Simulation summary

BaYAgSe3 (Cmcm) was studied in r2SCANh, where its volume equals 27 Å³ per atom. When it is measured, the volume is 26.36 Å³/atom (diffraction). InZr4Te8 (R-3m) was studied in r2SCAN, where its density equals 5.56 g/cm³, its energy above competing phases equals 12 meV/atom, its cohesive energy equals 4.31 eV/atom and its states at Fermi level equals 0.39 per eV per atom. Within r2SCAN, TiTa4W3 (R3m) is found to have a volume of 17 Å³ per atom. Within HSE06, LaAgOS (P4/nmm) is found to have a calculated least direct gap of 2.38 eV. Within r2SCAN, Lu5NiPb3 (P63/mcm) is found to have a density of 11.48 g/cm³, an energy above competing phases of 12 meV/atom, a cohesive energy of 4.42 eV/atom and a states at Fermi level of 0.65 per eV per atom. CaNi4Sb2 (I4/mcm) was studied in Meep, on r2SCAN, where its wire-grid extinction ratio at 365 nm equals 23.4 dB and its wire-grid transmittance at 365 nm equals 65 %. Sr2La2O5 (Cmcm) was studied in PBEsol, where its formation energy equals -3.1 eV per atom. CuGa3As2Te2(001) (P-4m2) was studied in r2SCAN+rVV10 (remark: may be polar), where its surface energy equals 1.1 J/m². chalcopyrite BeGeP2 was studied in QSGW with the vertex, where its band gap by QSGW with the vertex equals 1.87 eV and its least direct gap by QSGW with the vertex equals 2.14 eV. Within r2SCAN, Sc3SnB (Pm-3m) is found to have a bulk modulus of 88 GPa. CaHf4N5 (I4/m) was studied in r2SCAN, where its net magnetic moment equals 0.0 μB per atom. Within r2SCAN+rVV10, Ho3Ga4 (Immm) (remark: 4f moments left out; the magnetic order is undecided) is found to have a net magnetic moment of 0.1 μB per atom. Cu3Zr3Te8(0001) (R-3m) was studied in r2SCAN, where its surface energy equals 0.1 J/m². Within r2SCAN+U+rVV10, MgNiF6 (R-3) (temperature: 300, grain: 20) is found to have a lattice thermal conductivity in its best direction at 300 K by the Boltzmann equation in r2SCAN+U of 13.92 W/(m K), a mean lattice thermal conductivity with one isotope of each element at 300 K by the Boltzmann equation in r2SCAN+U of 11.47 W/(m K), a share of the heat-carrying phonons' scattering that is by four-phonon collisions at 300 K by the Boltzmann equation in r2SCAN+U of 8.6 %, a free path beyond which half of the heat is carried at 300 K by the Boltzmann equation in r2SCAN+U of 38.4 nm, a lattice thermal conductivity along a at 300 K by the Boltzmann equation in r2SCAN+U of 10.13 W/(m K) and a lattice thermal conductivity along b at 300 K by the Boltzmann equation in r2SCAN+U of 10.13 W/(m K). Within HSE06+D3, TlLaI (P4/nmm) is found to have a formation energy of -1.0 eV per atom. Within r2SCAN, from the Fermi surface, ZrWTc2 (Fm-3m) is found to have a mean plasma frequency of 4.18 eV. Within PBEsol with ACBN0's U's, Mn5O8 (C2/m) is found to have a calculated band gap by ACBN0 of 1.31 eV. Within r2SCAN, the (10-10) surface of Nb2Ni3Ga (P63/mmc) is found to have a surface energy of 2.4 J/m². Within r2SCAN with independent particles and HSE06's gap, at long wavelengths, Ba2In2O5 (Ima2) is found to have a long-wave birefringence by independent particles of 0.079 and a long-wave refractive index by independent particles of 1.98. Within r2SCAN, CaPtGe3 (I4mm) is found to have a bulk modulus of 93 GPa. Within optB86b-vdW, CdP2 (P63/mmc) (non-spin-polarized) is found to have a calculated band gap of 0.0 eV. In experiments on CdP2 (P43212), the band gap is 2.06 eV (single crystal, 300 K). Within r2SCAN, Zr5Se4 (I4/m) is found to have a formation energy of -1.3 eV per atom. Within strained cells' stresses (r2SCAN+rVV10), AgInTeSe (Cc) is found to have a longitudinal modulus, as AMSET was given it of 66 GPa. Li2CaSiO4 (I-42m) was studied in r2SCAN, where its electronic permittivity equals 2.90, its lowest optical vibration at Γ equals 192 cm⁻¹, its highest vibration at Γ, with the longitudinal shift equals 1002 cm⁻¹ and its mean frequency of the polar vibrations equals 251 cm⁻¹.